Calculated properties

| Compound | Space group | System | Functional | Remark | Result | experimental value |
|---|---|---|---|---|---|---|
| HgBeZnTe$_3$ | P3m1, trigonal | - | HSE12s | - | calculated min. direct gap 1.520 eV; hole effective mass m$_h$* harmonically averaged over directions 0.256 mₑ | - |
| Bi$_2$O$_2$Se | I4/mmm, tetragonal | - | HSE06 | - | calculated energy gap 1.13 eV | - |
| V$_2$Al$_3$ | C2/m, monoclinic | - | revTPSS | - | DOS near E$_F$ (about ±0.2 eV) 0.380 states/eV per atom | - |
| Ru$_2$Si | P$\bar{6}$2m, hexagonal | - | r²SCAN | - | formation energy from the elements -0.33 eV atom⁻¹ | - |
| InAlSb$_2$ | P3m1, trigonal | (0001) plane strained biaxially by -0.75% | GGA-PBEsol | without LO-TO splitting | highest optical phonon frequency at Γ 307 cm^-1 | - |
| Li$_2$AuI | Fm$\bar{3}$m, cubic | - | SevenNet-l3i5 (machine-learned potential) | without LO-TO splitting | highest optical phonon frequency at Γ 140 cm^-1 | - |
| SbNTe | P2$_1$/c, monoclinic | (001) plane strained biaxially by +1% | rVV10 | doubtful: the cells may differ in a second way, such as a distortion that only some of them made, so their differences needn't come from the stated change | strain along the (001) plane normal -0.764 % | - |
| HfTiMnIr | P4mm | - | LDA | - | formation energy from the elements -0.66 eV atom⁻¹ | - |
| Li$_2$AgAsS$_4$ | I$\bar{4}$2m, tetragonal | - | PET-MAD-S 1.6 (machine-learned potential) | - | mean atomic volume 20.8 Å3/atom | - |
| As$_2$SO | P$\bar{1}$, triclinic | - | rVV10 | - | density 3.883 g cm⁻³; mean nearest-neighbour distance 1.993 Å; a-axis lattice constant 5.349 Å; cell parameter along the b axis 5.410 Å; lattice constant c 6.455 Å; average distance from S to its 2 nearest neighbors 2.348 Å | - |
| K$_4$H$_2$SeSI$_2$ | Pm, monoclinic | - | GGA-PBEsol | - | mean high-frequency relative permittivity 3.044; polarization-averaged long-wavelength refractive index 1.745 | - |
| Nb$_2$C | P$\bar{3}$m1, trigonal | - | PBEsol+DMFT | - | highest long-lived on-site d-electron moment in the paramagnetic (PM) phase 0.000 Bohr magnetons; maximum short-time (τ = 0) d-shell moment 1.681 Bohr magnetons; mass enhancement factor 1.078 | - |
| Rh$_2$Ga$_2$Ge | P$\bar{3}$m1, trigonal | - | MACE-MPA-0 (machine-learned potential) | - | formation energy from the elements -0.53 eV atom⁻¹ | - |
| Li2SiTe3 | Cc | - | r2SCAN+D3(BJ)-ATM | - | hole effective mass m$_h$* harmonically averaged over directions 0.514 mₑ | - |
| zinc-blende BeO | - | - | AM05 | - | calculated energy gap 6.71 eV | BeO (P63mc): band gap = 10.5 eV |
| Ga$_2$AlAs$_3$ | P3m1, trigonal | (0001) plane strained biaxially by +3.6% | HSE06 | - | mean atomic volume 24.3 Å3/atom | - |
| YAlO2S | P4mm | - | BEEF-vdW | - | calculated energy gap 3.54 eV | - |
| ScAgO$_2$ | P6$_3$/mmc, hexagonal | at 16 gigapascals | PET-OMAD-S (machine-learned potential) | - | mean atomic volume 12.2 Å3/atom | - |
| W$_2$RuCu | Cmmm, orthorhombic | - | PET-OMAD-S (machine-learned potential) | - | mean atomic volume 14.1 Å3/atom | - |
| Y$_5$Co$_4$Cu | P4/mmm, tetragonal | - | PET-OMat-S (machine-learned potential) | - | shear modulus (VRH average) 37.86 GPa; Hill-averaged Young's modulus 98.48 GPa; elastic stiffness coefficient c$_{11}$ 143.4 GPa; elastic stiffness coefficient c$_{12}$ 51.12 GPa; elastic stiffness coefficient c$_{13}$ 51.55 GPa; elastic stiffness coefficient c$_{33}$ 145.1 GPa | - |
| Al | P6/mmm | - | EAM (force field) | - | mean atomic volume 17.9 Å3/atom | Al (Fm-3m): volume = 16.60 Å³/atom (diffraction) |
| Pt5S3Se5Te2 | P3m1 | - | r2SCAN+rVV10 | - | DOS near E$_F$ (about ±0.4 eV) 0.236 states/eV per atom | - |
| InMnGaF6 | P312 | -1.5% biaxial strain in the (0001) plane | PET-OMat-S (machine-learned potential) | without LO-TO splitting | highest optical phonon frequency at Γ 473 cm^-1 | - |
| Ba$_2$InO$_3$Cl | P4/nmm, tetragonal | - | r2SCAN+D3(BJ) | - | mean atomic volume 19.1 Å3/atom | - |
| HgZn$_2$Se$_3$ | Cc, monoclinic | - | BEEF-vdW | - | electron effective mass m* 0.03 mₑ | - |
| YAt3 | Cmcm | - | r2SCAN+D3(BJ) | - | electron effective mass m* 0.57 mₑ | - |
| KBrCl$_2$ | P6$_3$/mmc, hexagonal | - | r²SCAN | - | a-axis lattice constant 5.017 Å; lattice constant c 14.76 Å; density 1.961 g cm⁻³; mean nearest-neighbour distance 2.600 Å | - |
| TiCoGe$_2$Si$_2$ | R3m, rhombohedral | - | r²SCAN | - | mean atomic volume 15.3 Å3/atom | - |
| CdMg3S3Se | Pmm2 | - | PBEsol+D3(BJ)-ATM | - | polycrystalline transverse sound velocity 2.245 km/s; Θ$_D$ (elastic) 263.9 K | - |
| Zr6PtSi2 | P-62m | - | r²SCAN | - | a-axis lattice constant 7.581 Å; lattice constant c 3.624 Å; density 7.352 g cm⁻³; mean nearest-neighbour distance 2.800 Å | - |
| Y$_6$InSnC$_2$ | Fm$\bar{3}$m, cubic | lattice parameters set to Y$_6$SnGeC$_2$ values | HSE06 | without LO-TO splitting | highest optical phonon frequency at Γ 513 cm^-1 | - |
| Na2HgSe2 | I4/mmm | -0.8% biaxial strain in the (001) plane | r²SCAN | - | mean high-frequency relative permittivity 4.170; polarization-averaged long-wavelength refractive index 2.042 | - |